Simulation summary

| formula | symmetry | case | experiment | method | theoretical bandgap [eV] |
|---|---|---|---|---|---|
| AlIn2As3 | P3m1 | - | - | r²SCAN+rVV10 | 0.7 |
| HAsTe3 | R-3 | pressure: 1 GPa | - | vdW-DF | 0.0 |
| InAl5P6 | Cm | on the lattice of GaAl5P6 | - | HSE06@PBE | 2.5 |
| Pt2Fe3Re3 | Amm2 | -4.5% strain along the [001] axis, no transverse cell relaxation | - | GGA-PBEsol | 0.0 |
| SnGe3 | R3m | biaxially strained by +1% in the (0001) plane | - | GGA-PBEsol | 0.0 |
| NbTaK2O6 | R3m | +2.25% (0001) biaxial strain, out-of-plane dimension fixed | unstrained KTa0.5Nb0.5O3 (alloy): band gap 3.6 eV | r²SCAN | 2.9 |
| RbF | P63/mmc | - | RbF (rocksalt, Fm-3m): band gap 10.5 eV (80 K, direct, Γ15(3/2)-Γ1 interband threshold, optical absorption) | GGA-PBE | 4.8 |
| Ga2Al2P3As | Pm | - | - | GGA-PBEsol | 1.1 |
| CrSBr | - | sheet | - | GGA-PBE | 0.5 |
| cinnabar-phase CdTe | - | +3% (10-10) biaxial strain, out-of-plane dimension fixed | unstrained CdTe (zinc blende, F-43m): band gap 1.47 eV (298 K) | GGA-PBE | 0.0 |
| GaInAsP | Pmc21 | - | - | HSE03 | 1.0 |
| Zn2As2O7 | C2/m | - | - | HSE06@PBE | 4.0 |
| SrFCl | P63/mmc | - | - | HSE | 7.1 |
| AlGa2InO6 | R3 | uniaxial strain ε = -1.5% along [0001] | - | HSE06@PBE | 4.4 |
| SrSnO3 | R-3m | on the lattice of SrTiO3 | unstrained SrSnO3 (orthorhombic perovskite, Pnma): band gap 4.27 eV (indirect) | LDA | 3.5 |
| AlCo | R-3m | biaxially strained by +0.5% in the (0001) plane | unstrained AlCo (Pm-3m): band gap 0 eV (metallic, no gap) | GGA-PBE | 0.0 |
| AlGaIn2As4 | I-4 | - | - | PBE0@PBE | 1.6 |
| AlCo3YSi | P6/mmm | - | - | GGA-PBE | 0.0 |
| layered perovskite NiK2F4 | - | - | - | GGA-PBEsol | 1.5 |
| CdMgS2 | P3m1 | uniaxial strain ε = +3% along [11-20] | - | HSE06@PBE | 2.8 |
| Al4SeS3 | Pm | - | - | HSE06@PBE | 2.5 |
| sinoite (Si2N2O) | - | pressure: 15 GPa | - | HSE06@PBE | 7.1 |
| ZnMgO2 | Pmc21 | under +4.5% shear between [001] and [100] | ZnMgO2 (alloy, P63mc): band gap 4.5 eV (film) | HSE06@PBE | 3.8 |
| Sc3Si2N3O4 | I-4m2 | pressure: 7.5 GPa | - | GGA-PBEsol | 1.4 |